{"formula": "SnZr3Ba4O12", "sg": "P4/mmm", "case": "-1% (001) biaxial strain", "xc": "r²SCAN", "energy difference ΔE with respect to the unstrained lattice [meV/atom]": 3.280, "mean in-plane stress σ_∥ (positive = tensile) [GPa]": -3.661}
{"formula": "AlTa3C2 MAX phase", "case": "-2% (0001) biaxial strain", "xc": "RPBE", "D(E) averaged from about 0.4 eV below to about 0.4 eV above E_F [states/eV per atom]": 0.158}
{"formula": "HfTa5C6", "sg": "P-3m1", "case": "-1.2% uniaxial strain along [0001]", "xc": "GGA-PBEsol", "unit-cell edge length a [Å]": 3.169, "lattice constant c [Å]": 15.29, "mass per unit volume [g/cm³]": 14.43, "⟨d_NN⟩ [Å]": 2.223, "shortest C–neighbor distance in the first coordination shell [Å]": 2.217, "maximum distance from C to its first-shell neighbors [Å]": 2.271}
{"formula": "BaCl2", "sg": "P-62m", "observed": "BaCl2 (Pnma): static permittivity = 9.81 (298 K)", "xc": "GGA-PBEsol", "ε_s": 11.0}
{"formula": "wurtzite ZnTe", "sg": "P63mc", "observed": "ZnTe (P63mc): band gap = 2.3 eV (nanostructure, micro-photoluminescence of single nanowires at room temperature)", "xc": "LDA", "calculated electronic band gap [eV]": 1.32}
{"formula": "SnHfS4", "sg": "Cmmm", "xc": "GGA-PBEsol", "heat of formation [eV/atom]": -0.89}
{"formula": "AlInMgO4", "sg": "R3m", "xc": "MACE-MPA-0 (machine-learned potential)", "G_VRH [GPa]": 66.61, "Young's modulus E in the Hill approximation [GPa]": 174.6, "second-order elastic constant C11 [GPa]": 236.1, "second-order elastic constant C12 [GPa]": 119.4, "second-order elastic constant C13 [GPa]": 104.1, "second-order elastic constant C33 [GPa]": 257.4}
{"formula": "ordered Cd0.5Mg0.5BrI", "sg": "Pmm2", "xc": "vdW-DF-cx", "calculated minimum direct band gap [eV]": 2.350}
{"formula": "ZrMnLi2F8", "sg": "I-4", "xc": "r²SCAN", "maximum spin magnetic moment on a single atom [μ_B]": 4.650}
{"formula": "GeSc2SeTe3", "sg": "Imm2", "case": "+1.6% [010] uniaxial strain", "xc": "GGA-PBE", "atomic volume [Å³/atom]": 28.6}
{"formula": "CoAgAl2", "sg": "P4/mmm", "xc": "GGA-PBEsol", "remark": "without LO-TO splitting", "maximum zone-center phonon frequency (no LO-TO splitting) [cm^-1]": 352}
{"formula": "AlBO3", "sg": "R-3c", "case": "in the GaBO3 lattice", "xc": "GGA-PBEsol", "ε_s": 10.2}
{"formula": "Fe2Mn", "sg": "P-3m1", "case": "(0001)-plane biaxial strain: +1.5%, cell clamped out of plane", "xc": "GGA-PBE", "calculated electronic band gap [eV]": 0.00}
{"formula": "monoclinic BiSrO3", "xc": "GGA-PBEsol", "conduction-band effective mass [m_0]": 0.38}
{"formula": "InGa6N7", "sg": "R-3m", "xc": "PET-OMat-S (machine-learned potential)", "remark": "without LO-TO splitting", "maximum zone-center phonon frequency (no LO-TO splitting) [cm^-1]": 598}
{"formula": "Zr3Ge3N8", "sg": "R-3m", "xc": "PET-OMAD-S (machine-learned potential)", "atomic volume [Å³/atom]": 11.8}
{"formula": "GaIn5Se6", "case": "2D slab", "xc": "GLLB-SC", "conduction-band effective mass [m_0]": 0.20}
{"formula": "MoSe2", "case": "2D slab, uniaxial strain of +0.5% parallel to the shortest primitive vector", "xc": "PET-MAD-S 1.6 (machine-learned potential)", "wavenumber of the lowest-lying optical phonon at the Brillouin zone centre (negative if imaginary) [cm^-1]": 154.6}
{"formula": "B1 PbS", "observed": "band gap = 0.41 eV (direct)", "xc": "GW (G0W0@PBE)", "calculated electronic band gap [eV]": 0.82}
{"formula": "AlCsSiO4", "sg": "P63", "xc": "mBJ", "remark": "doubtful", "harmonic average of the effective mass of holes over crystal directions [m_0]": 2.181}
{"formula": "ZnLiC12", "sg": "P6/mmm", "case": "in the LiMgC12 lattice", "xc": "PET-MAD-S 1.6 (machine-learned potential)", "second-order elastic constant C11 [GPa]": 686.2, "second-order elastic constant C12 [GPa]": 48.99, "second-order elastic constant C13 [GPa]": 200.5, "second-order elastic constant C33 [GPa]": -172.6, "second-order elastic constant C44 [GPa]": 21.49}
{"formula": "AlB3N4", "sg": "Pm", "case": "+1% [100] uniaxial strain", "xc": "GFN1-xTB (tight binding)", "energy difference ΔE with respect to the unstrained lattice [meV/atom]": 0.911, "uniaxial tensile stress (negative in compression) [GPa]": 3.644}
{"formula": "SnCdSTe", "sg": "P4/mmm", "xc": "r²SCAN", "atomic volume [Å³/atom]": 26.5}
{"formula": "PbGe9", "sg": "Imm2", "xc": "PBE+SOC", "D(E) averaged from about 0.2 eV below to about 0.2 eV above E_F [states/eV per atom]": 0.063}
{"formula": "ordered Na0.5Li0.5BF4", "sg": "Amm2", "xc": "HSE06@PBE", "calculated electronic band gap [eV]": 10.47}
{"formula": "ordered Sc0.5Ga0.5N", "sg": "R-3m", "xc": "LDA", "calculated minimum direct band gap [eV]": 2.852}
{"formula": "1T-HfS2", "xc": "PBE+D3(BJ)", "atomic volume [Å³/atom]": 21.6}
{"formula": "SnZr3", "sg": "Fm-3m", "case": "+1.5% [111] uniaxial strain", "xc": "GGA-PBEsol", "remark": "without LO-TO splitting", "maximum zone-center phonon frequency (no LO-TO splitting) [cm^-1]": 186}
{"formula": "Al2Cu5Rh", "sg": "R-3m", "xc": "PET-OMat-S (machine-learned potential)", "second-order elastic constant C44 [GPa]": 32.28, "Hill-averaged Poisson ratio": 0.400, "longitudinal sound velocity v_l (polycrystalline) [km/s]": 4.963, "v_t (polycrystal) [km/s]": 2.029, "Debye temperature derived from elastic moduli [K]": 292.9}
{"formula": "GeSe", "case": "sheet, on the lattice of GeS", "xc": "HSE06@PBE", "E_vac − E_VBM [eV]": 3.64}
{"formula": "Ti8CN3", "sg": "C222", "xc": "GGA-PBEsol", "calculated electronic band gap [eV]": 0.00}
{"formula": "α-GeTe", "sg": "R3m", "observed": "GeTe (Fm-3m): volume = 27.27 Å³/atom (diffraction)", "xc": "GGA-PBEsol", "atomic volume [Å³/atom]": 26.2}